Relaxed structures from a DFT study of Fe on Sn's site in SnO (P4/nmm)

They can include metastable forms and reference structures, such as a clean host or a free molecule. Learned potentials proposed many of the starting structures, and made any amorphous part.

A periodic cell (FeO24Sn23, charge -2, net moment 4 μB), relaxed in HSE06:
48
Lattice="7.5891 -3.7946 4.7668 3.7946 7.5891 -4.7668 -3.7946 7.5891 4.7668" pbc="T T T"
Sn 2.85 2.884 -1.155
Sn 2.855 6.667 -1.161
Sn 6.599 6.652 -1.177
Sn 2.865 10.426 -1.163
O 0.947 14.182 -0.053
O 8.52 2.844 0.029
O 0.967 2.873 -0.029
O 4.744 2.863 0.026
O 10.423 4.716 -0.009
O 2.873 4.759 0.03
O 6.648 4.751 0.031
O 0.951 6.654 0.019
O 4.737 6.65 0.029
O 6.65 8.523 0.021
O 2.84 8.553 0.022
O 4.761 10.438 0.033
O 0.942 10.454 0
O 2.877 12.327 0.04
Fe 0.967 0.939 0.735
Sn 4.672 0.95 1.146
Sn 0.951 8.555 1.149
Sn 0.951 4.719 1.15
Sn 4.749 4.759 1.179
Sn 8.579 4.761 1.16
Sn 4.755 8.546 1.182
Sn 0.964 12.372 1.164
Sn 6.638 -0.962 3.618
Sn 2.818 2.8 3.596
Sn 6.64 2.846 3.63
Sn -0.944 6.599 3.604
Sn 2.846 6.635 3.64
Sn 6.625 6.659 3.649
Sn 6.617 10.408 3.627
Sn 2.831 10.445 3.655
O -0.921 8.537 4.684
O 4.752 -0.947 4.757
O 6.635 0.951 4.757
O 4.75 2.841 4.782
O 2.867 4.739 4.764
O 6.64 4.754 4.771
O 0.96 6.627 4.773
O 4.734 6.643 4.806
O 2.833 8.545 4.776
O 6.605 8.542 4.821
Sn 4.757 0.928 5.923
Sn 4.721 4.729 5.93
Sn 0.958 4.751 5.939
Sn 4.721 8.56 5.952

A periodic cell (FeO24Sn23, net moment 4 μB), relaxed in DD-RSH-CAM with forces of up to 0.11 eV/Å left:
48
Lattice="7.5891 -3.7946 4.7668 3.7946 7.5891 -4.7668 -3.7946 7.5891 4.7668" pbc="T T T"
Sn 2.873 2.862 -1.118
Sn 2.862 6.666 -1.096
Sn 6.629 6.664 -1.101
Sn 2.851 10.417 -1.102
O 8.521 2.849 0.034
O 0.962 2.891 -0.023
O 4.755 2.859 0.018
O 10.392 4.746 0
O 2.872 4.768 -0.01
O 6.643 4.772 -0.003
O 0.967 6.643 -0.004
O 4.749 6.66 0.046
O 2.85 8.545 0.047
O 0.954 10.44 0.003
O 4.742 10.423 0.037
O 2.864 12.308 0.001
O 0.95 14.185 -0.018
O 6.636 8.544 0.053
Fe 0.956 0.951 0.555
Sn 4.728 0.95 1.136
Sn 0.96 4.73 1.115
Sn 4.756 4.752 1.132
Sn 8.552 4.758 1.142
Sn 0.94 8.539 1.136
Sn 0.953 12.352 1.133
Sn 4.746 8.547 1.18
Sn 6.644 2.844 3.649
Sn -0.926 6.62 3.646
Sn 6.621 -0.931 3.65
Sn 2.824 2.817 3.651
Sn 2.838 6.638 3.658
Sn 6.631 6.64 3.672
Sn 2.846 10.438 3.664
Sn 6.61 10.417 3.666
O 4.723 2.836 4.747
O 2.835 4.71 4.747
O -0.899 8.536 4.75
O 4.724 -0.921 4.774
O 6.641 0.958 4.774
O 6.634 4.738 4.776
O 0.957 6.626 4.784
O 4.726 6.63 4.789
O 2.839 8.537 4.778
O 6.623 8.533 4.792
Sn 4.75 0.965 5.904
Sn 0.958 4.735 5.902
Sn 4.733 4.728 5.881
Sn 4.725 8.533 5.904

A periodic cell (FeO24Sn23, charge +2), relaxed in DD-RSH-CAM:
48
Lattice="7.5891 -3.7946 4.7668 3.7946 7.5891 -4.7668 -3.7946 7.5891 4.7668" pbc="T T T"
Sn 2.877 2.867 -1.087
Sn 2.83 6.636 -1.076
Sn 6.663 6.63 -1.08
Sn 2.831 10.421 -1.088
O 2.872 0.966 0.02
O 8.51 2.825 0.028
O 0.943 2.857 -0.023
O 2.861 4.75 0.032
O 6.672 4.729 0.03
O 10.415 4.732 -0.003
O 0.932 6.646 0.046
O 4.746 6.642 0.025
O 2.839 8.523 0.042
O 6.658 8.542 0.039
O 0.949 10.432 0.046
O 4.727 10.412 0.026
O 4.746 2.868 0.055
O 8.531 6.644 0.061
Fe 0.949 0.954 0.378
Sn 0.948 4.704 1.143
Sn 0.958 8.541 1.149
Sn 0.968 12.372 1.134
Sn 4.706 0.961 1.179
Sn 8.585 4.736 1.151
Sn 4.77 4.763 1.15
Sn 4.75 8.535 1.151
Sn 6.606 -0.926 3.666
Sn 2.854 2.847 3.673
Sn 6.638 2.853 3.69
Sn -0.914 6.635 3.678
Sn 2.819 6.65 3.701
Sn 6.641 6.635 3.695
Sn 2.827 10.428 3.702
Sn 6.617 10.408 3.671
O 6.643 0.962 4.79
O 4.75 2.863 4.803
O -0.93 4.732 4.77
O 2.844 4.745 4.795
O 6.663 4.749 4.811
O -2.831 6.637 4.76
O 0.937 6.642 4.839
O 4.727 6.65 4.797
O 2.825 8.54 4.816
O 6.654 8.526 4.806
Sn 4.746 0.961 5.927
Sn 0.951 4.719 5.923
Sn 4.745 4.749 5.922
Sn 4.733 8.538 5.915

A periodic cell (FeO24Sn23, charge -2), relaxed in DD-RSH-CAM:
48
Lattice="7.5891 -3.7946 4.7668 3.7946 7.5891 -4.7668 -3.7946 7.5891 4.7668" pbc="T T T"
Sn 6.637 6.635 -1.158
Sn 2.858 2.913 -1.137
Sn 2.857 6.654 -1.122
Sn 2.871 10.427 -1.139
O 8.558 2.837 0.022
O 0.962 2.886 -0.028
O 4.737 2.878 0.027
O 4.763 6.643 0.013
O 0.94 6.655 0.029
O 2.851 8.544 0.02
O 0.957 10.454 0.014
O 0.976 14.175 -0.028
O 6.674 4.737 0.052
O 2.868 4.771 0.061
O 2.9 12.312 0.052
Fe 0.976 0.943 0.399
Sn 4.647 0.954 1.129
Sn 8.636 4.754 1.133
Sn 4.777 8.54 1.141
Sn 0.954 8.552 1.127
Sn 0.953 4.699 1.152
Sn 4.775 4.761 1.17
Sn 0.985 12.38 1.168
Sn 6.646 -0.936 3.606
Sn 2.836 2.797 3.578
Sn -0.931 6.577 3.618
Sn 6.639 10.383 3.635
Sn 6.644 2.848 3.657
Sn 2.843 6.653 3.659
Sn 6.642 6.67 3.682
Sn 2.848 10.451 3.685
O -0.93 8.541 4.637
O 6.671 -2.87 4.683
O 2.867 4.751 4.748
O 4.787 -0.958 4.759
O 2.88 0.925 4.76
O 6.642 0.952 4.765
O 0.992 2.831 4.775
O 4.758 2.851 4.785
O 6.64 4.767 4.778
O 0.958 6.633 4.782
O 4.734 6.656 4.797
O 6.628 8.538 4.843
O 2.832 8.559 4.788
Sn 4.761 0.939 5.905
Sn 0.993 4.735 5.921
Sn 4.723 4.734 5.905
Sn 4.719 8.55 5.943

A periodic cell (FeO24Sn23, charge -1, net moment 3 μB), relaxed in DD-RSH-CAM:
48
Lattice="7.5891 -3.7946 4.7668 3.7946 7.5891 -4.7668 -3.7946 7.5891 4.7668" pbc="T T T"
Sn 2.862 2.872 -1.123
Sn 2.86 6.662 -1.113
Sn 6.611 6.664 -1.118
Sn 2.855 10.425 -1.117
O 8.517 2.846 0.033
O 0.961 2.882 -0.025
O 4.756 2.862 0.023
O 10.394 4.743 -0.011
O 2.874 4.76 0.016
O 6.645 4.767 0.009
O 0.962 6.651 0.002
O 4.737 6.653 0.049
O 2.844 8.548 0.039
O 6.629 8.542 0.045
O 0.945 10.443 -0.001
O 4.745 10.432 0.038
O 2.867 12.318 0.029
O 0.946 14.183 -0.026
Fe 0.96 0.945 0.6
Sn 4.711 0.941 1.123
Sn 0.955 4.73 1.128
Sn 8.557 4.766 1.141
Sn 0.943 8.544 1.136
Sn 0.958 12.353 1.145
Sn 4.755 4.753 1.157
Sn 4.747 8.551 1.182
Sn 6.624 -0.936 3.643
Sn 2.824 2.814 3.638
Sn 6.643 2.843 3.641
Sn -0.931 6.6 3.636
Sn 2.847 6.635 3.656
Sn 6.625 6.651 3.661
Sn 2.84 10.441 3.664
Sn 6.611 10.416 3.66
O -0.899 8.528 4.705
O 4.73 -0.922 4.757
O 6.646 0.959 4.769
O 4.738 2.836 4.755
O 2.857 4.717 4.754
O 6.639 4.745 4.767
O 0.968 6.616 4.775
O 4.732 6.634 4.798
O 2.84 8.538 4.776
O 6.613 8.536 4.805
Sn 4.75 0.952 5.902
Sn 0.965 4.739 5.911
Sn 4.735 4.726 5.893
Sn 4.725 8.545 5.925

A periodic cell (FeO24Sn23, charge -1, net moment 5 μB), relaxed in DD-RSH-CAM with forces of up to 0.11 eV/Å left:
48
Lattice="7.5891 -3.7946 4.7668 3.7946 7.5891 -4.7668 -3.7946 7.5891 4.7668" pbc="T T T"
Sn 2.856 2.862 -1.122
Sn 2.863 6.664 -1.126
Sn 6.618 6.658 -1.131
Sn 2.861 10.422 -1.133
O 8.525 2.841 0.032
O 0.965 2.875 -0.028
O 4.752 2.864 0.021
O 10.409 4.735 -0.014
O 2.874 4.755 0.013
O 6.652 4.757 0.02
O 0.96 6.646 0.014
O 4.744 6.649 0.032
O 2.842 8.547 0.026
O 6.639 8.536 0.029
O 0.945 10.446 0.006
O 4.747 10.435 0.028
O 0.943 14.194 -0.028
Fe 0.956 0.948 0.707
Sn 4.694 0.952 1.127
Sn 0.96 4.709 1.119
Sn 4.751 4.754 1.145
Sn 8.576 4.758 1.132
Sn 0.951 8.545 1.133
Sn 0.958 12.371 1.131
Sn 4.75 8.546 1.154
Sn 6.641 -0.955 3.643
Sn 2.82 2.81 3.625
Sn -0.948 6.629 3.642
Sn 6.646 2.844 3.655
Sn 2.839 6.638 3.661
Sn 6.633 6.65 3.669
Sn 2.843 10.443 3.672
Sn 6.624 10.422 3.658
O -0.918 8.538 4.73
O 4.745 -0.929 4.765
O 6.643 0.95 4.767
O 4.743 2.837 4.766
O -0.931 4.739 4.782
O 2.849 4.729 4.759
O 6.636 4.747 4.778
O 0.956 6.628 4.778
O 4.731 6.636 4.792
O 2.832 8.539 4.781
O 6.611 8.536 4.803
Sn 4.751 0.945 5.896
Sn 0.951 4.742 5.902
Sn 4.721 4.728 5.889
Sn 4.724 8.543 5.919

A periodic cell (FeO24Sn23, charge +1, net moment 3 μB), relaxed in DD-RSH-CAM:
48
Lattice="7.5891 -3.7946 4.7668 3.7946 7.5891 -4.7668 -3.7946 7.5891 4.7668" pbc="T T T"
Sn 2.874 2.865 -1.109
Sn 2.849 6.652 -1.101
Sn 6.649 6.657 -1.098
Sn 2.843 10.418 -1.104
O 8.511 2.832 0.02
O 0.954 2.897 -0.023
O 4.754 2.871 0.026
O 10.388 4.738 -0.008
O 2.877 4.765 0.001
O 6.656 4.754 -0.008
O 0.95 6.648 0
O 4.751 6.658 0.024
O 8.526 6.661 0.027
O 2.844 8.532 0.034
O 6.648 8.55 0.041
O 0.948 10.43 0.005
O 4.737 10.41 0.024
O 0.956 14.185 -0.017
Fe 0.949 0.952 0.53
Sn 4.726 0.959 1.142
Sn 0.957 4.731 1.116
Sn 8.555 4.746 1.135
Sn 4.768 4.763 1.133
Sn 0.95 8.539 1.129
Sn 0.96 12.351 1.122
Sn 4.747 8.539 1.163
Sn 6.615 -0.925 3.653
Sn 2.838 2.832 3.655
Sn 6.637 2.849 3.655
Sn -0.921 6.627 3.66
Sn 2.823 6.637 3.668
Sn 6.631 6.639 3.665
Sn 2.837 10.43 3.669
Sn 6.613 10.41 3.657
O 6.637 0.969 4.774
O 4.734 2.857 4.766
O -0.926 4.719 4.756
O 2.836 4.725 4.764
O 6.648 4.743 4.782
O 0.948 6.63 4.806
O 4.719 6.635 4.781
O -0.896 8.549 4.765
O 2.831 8.532 4.782
O 6.628 8.524 4.791
Sn 4.748 0.966 5.905
Sn 0.949 4.722 5.902
Sn 4.737 4.74 5.893
Sn 4.726 8.534 5.9

A periodic cell (FeO24Sn23, charge +2, net moment 2 μB), relaxed in DD-RSH-CAM:
48
Lattice="7.5891 -3.7946 4.7668 3.7946 7.5891 -4.7668 -3.7946 7.5891 4.7668" pbc="T T T"
Sn 2.878 2.874 -1.104
Sn 2.833 6.641 -1.097
Sn 6.661 6.634 -1.095
Sn 2.834 10.42 -1.104
O 2.876 0.966 -0.002
O 8.509 2.823 0.013
O 0.94 2.874 -0.033
O 4.745 2.869 0.036
O 6.668 4.73 0.013
O 10.408 4.732 -0.027
O 2.865 4.758 0.015
O 0.934 6.65 0.022
O 4.746 6.644 0.009
O 8.53 6.645 0.047
O 2.837 8.524 0.026
O 0.95 10.43 0.025
O 4.729 10.411 0.013
Fe 0.945 0.953 0.375
Sn 0.949 4.711 1.122
Sn 8.583 4.733 1.128
Sn 4.769 4.765 1.133
Sn 0.956 8.542 1.13
Sn 4.749 8.535 1.13
Sn 0.964 12.372 1.116
Sn 4.705 0.963 1.155
Sn 6.609 10.401 3.648
Sn 6.601 -0.919 3.651
Sn 2.852 2.847 3.662
Sn 6.635 2.853 3.674
Sn -0.909 6.629 3.658
Sn 2.818 6.647 3.687
Sn 6.64 6.633 3.677
Sn 2.828 10.429 3.684
O -2.835 6.622 4.737
O 2.865 0.954 4.79
O 6.636 0.969 4.78
O 4.745 2.869 4.788
O -0.924 4.729 4.756
O 2.841 4.746 4.778
O 6.661 4.747 4.797
O 0.938 6.646 4.822
O 4.723 6.647 4.78
O 2.827 8.54 4.796
O 6.645 8.521 4.788
Sn 4.741 0.965 5.912
Sn 0.952 4.719 5.906
Sn 4.742 4.752 5.905
Sn 4.731 8.536 5.9

A periodic cell (FeO24Sn23, charge +2, net moment 4 μB), relaxed in DD-RSH-CAM:
48
Lattice="7.5891 -3.7946 4.7668 3.7946 7.5891 -4.7668 -3.7946 7.5891 4.7668" pbc="T T T"
Sn 2.876 2.871 -1.099
Sn 2.84 6.643 -1.105
Sn 6.664 6.647 -1.101
Sn 2.839 10.417 -1.109
O 2.908 0.971 0.004
O 0.942 2.905 -0.029
O 4.756 2.881 0.033
O 6.671 4.738 -0.009
O 10.376 4.728 -0.021
O 2.878 4.766 0.013
O 0.937 6.652 0.007
O 4.754 6.653 0.006
O 8.528 6.654 0.045
O 2.839 8.521 0.023
O 0.95 10.427 0.009
O 4.729 10.401 0.012
O 0.96 14.18 -0.023
Fe 0.943 0.954 0.513
Sn 4.724 0.965 1.147
Sn 0.95 4.73 1.117
Sn 8.562 4.734 1.127
Sn 4.778 4.77 1.131
Sn 0.958 8.542 1.123
Sn 4.75 8.534 1.142
Sn 0.965 12.352 1.116
Sn 6.611 10.403 3.65
Sn 6.606 -0.921 3.656
Sn 2.849 2.844 3.661
Sn 6.631 2.854 3.668
Sn -0.916 6.631 3.668
Sn 2.812 6.638 3.681
Sn 6.633 6.635 3.666
Sn 2.829 10.427 3.672
O -0.92 4.719 4.749
O 2.866 0.962 4.795
O 6.63 0.977 4.776
O 4.743 2.875 4.781
O 2.837 4.737 4.775
O 6.663 4.75 4.79
O 0.939 6.635 4.823
O 4.715 6.642 4.775
O 2.824 8.532 4.782
O 6.635 8.514 4.792
O 4.704 10.404 4.778
Sn 4.744 0.967 5.908
Sn 0.948 4.714 5.902
Sn 4.742 4.751 5.902
Sn 4.725 8.533 5.898

A periodic cell (FeO24Sn23, charge -2, net moment 2 μB), relaxed in DD-RSH-CAM:
48
Lattice="7.5891 -3.7946 4.7668 3.7946 7.5891 -4.7668 -3.7946 7.5891 4.7668" pbc="T T T"
Sn 2.88 2.898 -1.161
Sn 6.611 6.64 -1.116
Sn 2.846 6.664 -1.108
Sn 2.848 10.428 -1.113
O 0.962 2.858 -0.078
O 8.523 2.847 0.029
O 4.743 2.862 0.031
O 2.869 4.749 0.024
O 0.952 6.645 0.037
O 2.84 8.55 0.05
O 0.941 10.46 0.024
O 6.644 4.747 0.057
O 4.735 6.643 0.061
O 6.645 8.525 0.055
O 4.76 10.434 0.059
Fe 0.963 0.94 0.362
Sn 4.666 0.952 1.137
Sn 0.951 4.698 1.134
Sn 0.961 12.395 1.149
Sn 4.748 4.755 1.183
Sn 8.593 4.755 1.155
Sn 4.749 8.546 1.205
Sn 0.946 8.554 1.164
Sn 6.602 -0.935 3.606
Sn 2.826 2.807 3.645
Sn -0.909 6.578 3.597
Sn 6.587 10.392 3.623
Sn 6.639 2.847 3.654
Sn 2.842 6.639 3.661
Sn 6.626 6.655 3.674
Sn 2.828 10.444 3.677
O 6.631 -2.867 4.723
O -2.84 6.611 4.679
O -0.924 8.535 4.659
O 4.753 -0.952 4.773
O 6.639 0.94 4.763
O 4.75 2.843 4.796
O -0.92 4.745 4.804
O 2.869 4.737 4.77
O 6.646 4.755 4.782
O 0.962 6.629 4.782
O 4.737 6.651 4.807
O 2.837 8.549 4.792
O 6.611 8.555 4.818
Sn 4.756 0.936 5.924
Sn 0.963 4.745 5.935
Sn 4.729 4.738 5.927
Sn 4.719 8.56 5.941

A periodic cell (FeO24Sn23, charge -2, net moment 4 μB), relaxed in DD-RSH-CAM:
48
Lattice="7.5891 -3.7946 4.7668 3.7946 7.5891 -4.7668 -3.7946 7.5891 4.7668" pbc="T T T"
Sn 6.604 6.66 -1.168
Sn 2.874 10.42 -1.162
Sn 2.836 2.872 -1.126
Sn 2.862 6.664 -1.147
O 8.527 2.835 0.028
O 0.958 2.89 -0.03
O 4.748 2.862 0.026
O 6.655 4.742 0.025
O 10.408 4.72 -0.027
O 2.871 4.752 0.043
O 0.946 6.649 0.017
O 4.745 6.644 0.016
O 2.839 8.549 0.011
O 0.944 10.451 -0.002
O 0.945 14.173 -0.037
Fe 0.961 0.945 0.842
Sn 4.668 0.951 1.127
Sn 0.95 4.716 1.133
Sn 8.582 4.759 1.131
Sn 4.762 8.546 1.14
Sn 0.951 8.55 1.122
Sn 0.968 12.364 1.142
Sn 4.755 4.754 1.153
Sn 6.648 -0.969 3.641
Sn 2.814 2.8 3.596
Sn -0.963 6.622 3.635
Sn 6.636 2.846 3.654
Sn 2.838 6.639 3.663
Sn 6.63 6.659 3.666
Sn 2.838 10.442 3.676
Sn 6.638 10.422 3.652
O -0.916 8.542 4.69
O 4.759 -0.942 4.765
O 2.859 0.94 4.772
O 6.631 0.954 4.763
O 0.965 2.85 4.784
O 4.752 2.847 4.785
O -0.92 4.741 4.801
O 2.858 4.75 4.768
O 6.64 4.757 4.77
O 0.952 6.631 4.778
O 4.734 6.643 4.794
O 2.831 8.541 4.781
O 6.61 8.536 4.819
Sn 4.756 0.932 5.902
Sn 0.951 4.75 5.915
Sn 4.714 4.73 5.9
Sn 4.725 8.552 5.929
